Computed values

When Al2GeTe in R-3m is calculated with r2SCAN+rVV10, the energy of formation is -0.22 eV/atom.
We ran r2SCAN0 on HfO2 in P-43m (without spin polarization) and found that its theoretical band gap is 7.19 eV. In experiments on HfO2 (amorphous), the band gap is 5.7 eV (electron energy loss spectroscopy).
When Sc5Ge3 in P63/mcm is calculated with r2SCAN meta-GGA, the energy of formation is -0.92 eV/atom.
We ran r2SCAN+rVV10 on MgB2C2 in Pnnm and found that its net moment is 0.00 μB/atom.
When Cs8In2O7 in P21/c is calculated with r2SCAN meta-GGA, the shear modulus is 12 GPa and the Young's modulus is 32 GPa.
When SrMg3Cd8Zn4Te16 in I-4 is calculated with HSEsol, the theoretical band gap with spin-orbit coupling is 1.69 eV, the density is 5.29 g/cm³ and the energy above competing phases is 46 meV/atom.
When cubic Mg3P2 (without spin polarization) is calculated with r2SCAN meta-GGA, the density is 2.07 g/cm³ and the cohesive energy is 3.20 eV/atom. In the lab, Mg3P2 (Ia-3) shows a density of 2.055 g/cm³.
When the (01-15) surface plane of A7 Sb is calculated with r2SCAN meta-GGA, the surface energy is 0.27 J/m2.
We ran r2SCAN meta-GGA on the (115) surface plane of Ti2GaSi3 in Amm2 and found that its surface energy is 1.76 J/m2.
When Ca2RhSi2 in C2/m is calculated with r2SCAN meta-GGA, the energy of formation is -0.76 eV/atom.
When the (100) surface of ScB3O6 in C2 is calculated with r2SCAN meta-GGA, the surface energy is 0.76 J/m2.
We ran r2SCAN+rVV10 on the (10-11) surface plane of Ba2Mg7 in R-3m and found that its surface energy is 0.67 J/m2.
When Sc4C2S in R-3m is calculated with r2SCAN+rVV10, the energy of formation is -1.16 eV/atom.
We ran r2SCAN, against HSE06's band edges on an arsenic dopant on a selenium site in MgZn3Se4 in P-43m and found that its defect's donor level, below the conduction-band bottom is 2.42 eV, its defect's acceptor level, above the valence-band top is 0.96 eV and its defect's deepest level, from the nearer band edge is 0.96 eV.
We ran r2SCAN meta-GGA on MoZn in Fd-3m and found that its net moment is 0.00 μB/atom.
We ran r2SCAN meta-GGA on the (11-21) surface plane of LaRu3B2 in P6/mmm (remark: on (11−21), with the saddle 0.56 eV below the gas) and found that its barrier to splitting gaseous H2O in r2SCAN is 0.00 eV.
We ran r2SCAN meta-GGA on a neutral vacancy on the sulfur sublattice in Pt5S4 in P21/c and found that its change of the net moment by a vacancy is 0.00 μB.
We ran r2SCAN meta-GGA on the (110) surface plane of BaZnGa3 in I4mm and found that its surface energy is 0.86 J/m2.
When AlB2 in P6/mmm is calculated with r2SCAN meta-GGA, the share of the equilibrium shape on {0001} is 23 %.
We ran r2SCAN+rVV10 on the (112) surface of Al2SbP in P-4m2 and found that its surface energy is 0.82 J/m2.
We ran r2SCAN meta-GGA on the (2-1-13) surface plane of Sc8ZrN6 in R-3 and found that its work function is 3.00 eV.
When ScZrAs2 in I41/amd is calculated with r2SCAN meta-GGA, the bulk modulus is 110 GPa.
We ran r2SCAN meta-GGA on W18Si36C in P-4m2 (no spin) and found that its energy of formation is -0.20 eV/atom.
We ran r2SCAN+U+rVV10 on Zn2V4O9 in P1 and found that its net moment is 0.40 μB/atom.
When Rb2Ti2Se5 in C2/m is calculated with r2SCAN+rVV10, the shear modulus is 12 GPa and the Young's modulus is 31 GPa.
We ran r2SCAN, against HSE06's band edges on a beryllium interstitial defect in Hf7SiO16 in P1 and found that its defect's donor level, below the conduction-band bottom is 1.11 eV and its defect's deepest level, from the nearer band edge is 1.11 eV.
We ran revTPSS on YCo4B in P6/mmm and found that its largest atomic moment is 1.70 μB, its magnetisation is 0.61 T, its size of the spin polarisation at Fermi level is 67 % and its lead of parallel spins over the best other order is 24 meV per magnetic atom. Experimentally, it has an ordered moment of 1.6 μB (powder, for Co, neutron diffraction) and a saturation moment per atom of 0.442 μB (CeCo4B type, 4.2 K).
When Y11NbF36 in P1 is calculated with r2SCAN meta-GGA, the density is 5.30 g/cm³, the energy above competing phases is 53 meV/atom and the cohesive energy is 6.06 eV/atom.
We ran a hybrid's calculation of manganese's light (HSE06 ΔSCF on r2SCAN+U's structure, scaled to measurement) on columbite MgNb2O6 and found that its energy of Mn²⁺'s emission is 1.728 eV.
When SrNi2As2 in I4/mmm is calculated with r2SCAN meta-GGA, the density is 6.50 g/cm³, the energy above competing phases is -10 meV/atom, the cohesive energy is 4.09 eV/atom and the states at Fermi level is 0.63 per eV per atom.
We ran r2SCAN meta-GGA on HoRhZn in Pnma and found that its shear modulus is 33 GPa and its Young's modulus is 91 GPa.
We ran r2SCAN+U on rutile GeO2 in P42/mnm and found that its energy of formation is -1.92 eV/atom. Experiment gives it a formation enthalpy of -2.003 eV/atom (tetragonal, 298 K).